Simulation summary

According to M06, the Si_{i}^{0} defect in orthorhombic Si11C in Pmm2, no. 25 (calculated in a cell of 48 atoms) (remark: doubtful) has a computed widest gap in the density of states around E_F of 1.562 eV and a computed occupied-unoccupied gap of 1.562 eV. At the r2SCAN meta-GGA level, the Va_{Te}^{0} defect (next to 4 Hg) in rhombohedral cadmium mercury zinc telluride (CdHg2ZnTe4) in R3m, no. 160 (calculated in a cell of 32 atoms) shows a computed widest gap in the density of states around E_F of 0.935 eV and a computed occupied-unoccupied gap of 0.935 eV. At the r2SCAN meta-GGA level, a neutral La interstitial in LaInF6 in Fm-3m (32-atom cell) shows a computed widest gap in the density of states around E_F of 5.228 eV and a computed occupied-unoccupied gap of 0.000 eV. At the GW (G₀W₀@PBE) level, the In_{Al}^{0} defect in orthorhombic indium gallium aluminum phosphide (InGaAl2P4) in Pmm2, no. 25 (calculated in a cell of 64 atoms) shows a computed widest gap in the density of states around E_F of 1.899 eV and a computed occupied-unoccupied gap of 1.899 eV. At the mTASK level, monoclinic Cd5HgSe4Te2 in Cm, no. 8 shows a computed widest gap in the density of states around E_F of 1.389 eV and a computed occupied-unoccupied gap of 1.389 eV. Experiment gives undoped Sc2O3 (Ia-3) a band gap of 6.3 eV. At the HSE06 hybrid DFT level, the Si_{O} defect in cubic scandia in Ia-3, no. 206 (sublattice concentration 1/24) shows a computed widest gap in the density of states around E_F of 2.587 eV and a computed occupied-unoccupied gap of 2.295 eV. According to DFT (PBEsol), the Va_{Rb}^{0} defect (12-fold site) in tetragonal Rb5NaO2Te in P4/mmm, no. 123 (calculated in a cell of 36 atoms) has a computed widest gap in the density of states around E_F of 0.772 eV and a computed occupied-unoccupied gap of 0.000 eV. According to HSE03, the Va_{S}^{0} defect (site 3 of 5) in a sheet of Pt3TeS5 (calculated in a cell of 27 atoms) has a computed widest gap in the density of states around E_F of 0.810 eV and a computed occupied-unoccupied gap of 0.810 eV. At the LAK level, a neutral Ga interstitial in In2Ga2AlN5 in Cm (30-atom cell) shows a computed widest gap in the density of states around E_F of 0.896 eV and a computed occupied-unoccupied gap of 0.000 eV. At the DD-RSH-CAM level, the Pb_{Sc} defect (5-fold site) in rhombohedral scandium zinc oxide (Sc2Zn2O5) in R3m, no. 160 (sublattice concentration 1/8) (remark: doubtful: the run may have ended in a false, metastable or unconverged electronic or spin state) shows a computed widest gap in the density of states around E_F of 1.903 eV, a computed occupied-unoccupied gap of 0.000 eV, a net μ_spin per cell of 0.500 μB and a maximum atom-resolved spin moment of 0.136 μB. At the HSE06 hybrid DFT level, the Va_{Cd}^{0} defect (site 3 of 7) in rhombohedral Cd7S4Se3 in R3m, no. 160 (calculated in a cell of 42 atoms) shows a computed widest gap in the density of states around E_F of 1.519 eV and a computed occupied-unoccupied gap of 0.000 eV. Experimentally, undoped BaTiO3 (P4mm) has a band gap of 3.25 eV. According to TM, the Si_{Ti} defect in rhombohedral BTO (with 7.14% silicon) has a computed widest gap in the density of states around E_F of 2.669 eV and a computed occupied-unoccupied gap of 2.669 eV. According to r²SCAN0, the Hg_{Cd} defect in wurtz-stannite Cu2CdSiSe4 (sublattice concentration 1/4) has a computed widest gap in the density of states around E_F of 2.278 eV and a computed occupied-unoccupied gap of 2.278 eV. According to SCAN0, the Hg_{Zn}^{0} defect (site 4 of 5) in monoclinic Hg3Zn5S4Se4 in Pm, no. 6 (calculated in a cell of 32 atoms) has a computed widest gap in the density of states around E_F of 2.049 eV and a computed occupied-unoccupied gap of 2.049 eV. At the DFT (PBEsol) level, the Va_{Ca}^{0} defect in trigonal lithium barium calcium phosphide (Li2BaCaP2) in P-3m1, no. 164 (calculated in a cell of 54 atoms) shows a computed widest gap in the density of states around E_F of 0.725 eV and a computed occupied-unoccupied gap of 0.000 eV. Experiment gives undoped Bi2Se3 (R-3m) a band gap of 0.3 eV (298 K). At the HSE06+D3(BJ) level, the K_{Bi} defect in rhombohedral bismuth(III) selenide in R-3m, no. 166 (sublattice concentration 1/14) shows a computed widest gap in the density of states around E_F of 0.974 eV and a computed occupied-unoccupied gap of 0.034 eV. At the r²SCANh level, the Va_{In}^{0} defect (site 6 of 6) in monoclinic indium aluminum nitride (In3AlN4) in Pm, no. 6 (calculated in a cell of 32 atoms) shows a computed widest gap in the density of states around E_F of 1.032 eV, a computed occupied-unoccupied gap of 1.032 eV, a net μ_spin per cell of 3 μB and a maximum atom-resolved spin moment of 0.601 μB. At the HSE06 hybrid DFT level, the Sr_{Ba} defect in monoclinic barium vanadium oxide (BaV3O8) in P21/m, no. 11 (sublattice concentration 1/4) (remark: doubtful) shows a computed widest gap in the density of states around E_F of 2.783 eV. At the HSE06 hybrid DFT level, tetragonal BeTl2GeTe4 in I-42m, no. 121 shows a computed widest gap in the density of states around E_F of 0.879 eV and a computed occupied-unoccupied gap of 0.879 eV. According to BEEF-vdW, monoclinic Mg2Pb5S4Se3 in Cm, no. 8 has a computed widest gap in the density of states around E_F of 0.534 eV and a computed occupied-unoccupied gap of 0.534 eV. In experiments on undoped LaTaN2O (phase not stated), the optical gap is 2.0 eV (powder, diffuse reflectance onset). At the optB86b-vdW level, the Lu_{La} defect (8-fold site) in orthorhombic LaTaN2O in Pmc21, no. 26 (sublattice concentration 1/8) shows a computed widest gap in the density of states around E_F of 1.183 eV and a computed occupied-unoccupied gap of 1.183 eV. At the TASK level, a neutral Al vacancy in YSc2AlN4 in Cmmm (32-atom cell) shows a computed widest gap in the density of states around E_F of 1.259 eV and a computed occupied-unoccupied gap of 0.000 eV. At the HSE06 hybrid DFT level, the Te_{Cd}^{0} defect (site 3 of 7) in rhombohedral Cd7ZnSeTe7 in R3m, no. 160 (calculated in a cell of 48 atoms) shows a computed widest gap in the density of states around E_F of 0.905 eV and a computed occupied-unoccupied gap of 0.905 eV. At the HSE06 hybrid DFT level, the Va_{Na}^{0} defect in trigonal Na3Ba3PBi2 in P31m, no. 157 (calculated in a cell of 27 atoms) shows a computed widest gap in the density of states around E_F of 1.090 eV and a computed occupied-unoccupied gap of 0.000 eV. In experiments on UO3 (Pm-3m), the band gap is 2.17 eV (experimental value quoted from Idriss). At the N12-SX level, high-pressure uranium(VI) oxide shows a computed widest gap in the density of states around E_F of 4.231 eV and a computed occupied-unoccupied gap of 4.231 eV. At the r2SCAN meta-GGA level, the P_{S} defect (site 3 of 3) in orthorhombic Pb4S3Se in Cmmm, no. 65 (sublattice concentration 1/12) shows a computed widest gap in the density of states around E_F of 0.504 eV and a computed occupied-unoccupied gap of 0.000 eV. According to BEEF-vdW, the Ag_{Pb} defect (site 1 of 2) in monoclinic Pb3S2Te in C2/c, no. 15 (sublattice concentration 1/18) has a computed widest gap in the density of states around E_F of 0.856 eV and a computed occupied-unoccupied gap of 0.000 eV. Experiment gives ScCuO2 (phase not stated) an optical gap of 3.3 eV. According to HSE12s, 2H-ScCuO2 has a computed widest gap in the density of states around E_F of 3.972 eV and a computed occupied-unoccupied gap of 3.972 eV. At the DFT-LDA level, the H_{i}^{0} defect in monoclinic BaZrSiO5 in C2/c, no. 15 (calculated in a cell of 32 atoms) (remark: doubtful) shows a computed widest gap in the density of states around E_F of 1.450 eV. At the RS-DDH level, the Cl_{i}^{0} defect in monoclinic AlSCl in P21/m, no. 11 (calculated in a cell of 48 atoms) (remark: doubtful) shows a computed widest gap in the density of states around E_F of 3.800 eV, a computed occupied-unoccupied gap of 0.389 eV, a net μ_spin per cell of 1 μB and a maximum atom-resolved spin moment of 0.220 μB. According to HSE06 hybrid DFT, the Tl_{In} defect (site 2 of 3) in monoclinic indium gallium aluminum phosphide (In3Ga2Al3P8) in Pm, no. 6 (with 16.7% thallium) has a computed widest gap in the density of states around E_F of 1.889 eV and a computed occupied-unoccupied gap of 1.889 eV. As measured, undoped MoO3 (orthorhombic alpha-MoO3, Pnma) has a band gap of 3.2 eV. According to SCAN0, the Rh_{Mo} defect (site 2 of 2) in beta′-molybdenum(VI) oxide (sublattice concentration 1/8) has a computed widest gap in the density of states around E_F of 2.114 eV, a computed occupied-unoccupied gap of 2.114 eV, a net μ_spin per cell of 3 μB and a maximum atom-resolved spin moment of 0.902 μB.